Computed values

Co20TaSe42 (#148), scheme: MBD-FI, parts: layers by HSE06+MBD-FI (on r2SCAN+rVV10's structures) → exfoliation energy in HSE06+MBD-FI 29.3 meV/Å²
WPt3 (10-1) surface (#8) by r2SCAN → surface energy 2.4 J/m²
BaTe (P63/mmc) by r2SCAN+rVV10 → volume 43 Å³ per atom; vs measured: BaTe (Fm-3m): volume = 42.62 Å³/atom (diffraction)
BaSc2Se4 (Cmcm) by r2SCAN+rVV10 → formation energy -2.1 eV per atom